{"compound": "MgSr2N2", "space_group": "I4/mmm", "method": "r2SCAN", "shear modulus [GPa]": 33, "Young's modulus [GPa]": 84}
{"compound": "corundum-type In2O3", "space_group": "R-3c", "method": "r2SCANh", "theoretical band gap [eV]": 2.68, "experiment": "band gap = 3.0 eV (corundum type, approximate)"}
{"compound": "Rh2Sc3Y2", "space_group": "C2/m", "system": "(20-1) facet", "method": "PBEsol", "surface energy [J/m²]": 1.20}
{"compound": "Al6Cu4Ca", "space_group": "P-6m2", "method": "r2SCAN", "formation energy [eV per atom]": -0.29}
{"compound": "ZnPd7Sm8Sb16", "space_group": "I-4m2", "method": "r2SCAN", "volume [Å³ per atom]": 24.2}
{"compound": "Ag3TeSe4", "space_group": "Cmmm", "method": "r2SCAN+rVV10", "bulk modulus [GPa]": 75}
{"compound": "PdCa3N", "space_group": "Pnma", "system": "(100) facet", "method": "r2SCAN", "work function [eV]": 2.61}
{"compound": "Ho2GaTe", "space_group": "Cmcm", "method": "HSE06", "remark": "4f levels left out", "theoretical band gap [eV]": 0.00}
{"compound": "C40 vanadium disilicide", "method": "r2SCAN", "formation energy [eV per atom]": -0.47, "experiment": "formation enthalpy = -112 kJ/mol (give or take 0.021, by high-temperature calorimetry)"}
{"compound": "strontium metaborate (SrB2O4)", "space_group": "Pbcn", "system": "(001) facet", "method": "r2SCAN", "surface energy [J/m²]": 0.38}
{"compound": "Pd2ScCa", "space_group": "P4/mmm", "system": "(001) facet", "method": "r2SCAN", "surface energy [J/m²]": 1.00}
{"compound": "K3As2Te4", "space_group": "C2/c", "method": "r2SCAN", "density [g/cm³]": 3.54, "energy above competing phases [meV/atom]": 55, "cohesive energy [eV/atom]": 2.59, "states at Fermi level [per eV per atom]": 0.35}